* cubic CaGeSe2 (Fd-3m): vdW-DF3-opt2 elastic stiffness constant C44 23.96 GPa, ν_H 0.235, polycrystalline P-wave velocity 4.725 km/s, transverse sound velocity v_t of the polycrystalline aggregate 2.780 km/s, θ_D from the mean sound velocity 316.6 K
* FeCo2Ga (Fm-3m): PBEsol magnetic moment per atom 1.25 μ_B/atom; vs experimental value: saturation moment per atom = 1.29 μB
* hexagonal CrSn2 (P6222): HSE06 magnetic moment per atom 1.17 μ_B/atom
* CrB-type ScSi (Cmcm): PBEsol density of states within about 0.2 eV of the Fermi energy 0.522 states/eV per atom, avg. Fermi velocity v_F 4.286 10⁵ m/s
* TaW3Se8 (P-6m2), +2% uniaxial strain along [11-20]: rev-vdW-DF2 mean atomic volume 21.2 Å³ per atom
* rhombohedral In3GaP4 (R-3m): AM05 (remark: doubtful) density of states within about 0.2 eV of the Fermi energy 0.493 states/eV per atom
* Fe3Ni (Immm): PBEsol mean atomic volume 11.1 Å³ per atom
* trigonal VTaNbN3 (P3m1): PET-OMat-S (machine-learned potential) (remark: without LO-TO splitting) highest Γ-point phonon frequency 550 cm⁻¹
* trigonal Fr2HfH6 (P-3m1): PET-MAD-S 1.6 (machine-learned potential) (remark: without LO-TO splitting) highest Γ-point phonon frequency 1570 cm⁻¹
* tetragonal Rh4Co5 (I4/mmm): r2SCAN magnetic moment per atom 1.51 μ_B/atom
* orthorhombic Ba2ZrSnS6 (Pmn21): r2SCAN density 4.321 g/cc, average nearest-neighbor distance 2.653 Å, lattice parameter a 7.000 Å, unit cell dimension b 6.327 Å, lattice parameter c 11.75 Å, ⟨d_NN⟩ (Zr site, 6-fold coordination) 2.578 Å
* tetragonal MnFe6Ni7 (P4/mmm): PBEsol magnetic moment per atom 1.44 μ_B/atom
* CoCuAg (I4mm), at 8 GPa: N12 magnetic moment per atom 0.48 μ_B/atom
* monoclinic Ag2AuSn4 (C2/m): r2SCAN (remark: without LO-TO splitting) highest Γ-point phonon frequency 147 cm⁻¹
* orthorhombic SrNb2O6 (Pbcn), lattice fixed to that of CaNb2O6: r2SCAN CBM effective mass 2.67 mₑ
* tetragonal UPSe (P4/nmm), under uniaxial strain of +0.8% in the [001] direction: PBEsol mean atomic volume 19.8 Å³ per atom; vs experimental value: unstrained UPSe (P4/nmm): volume = 21.30 Å³/atom (diffraction)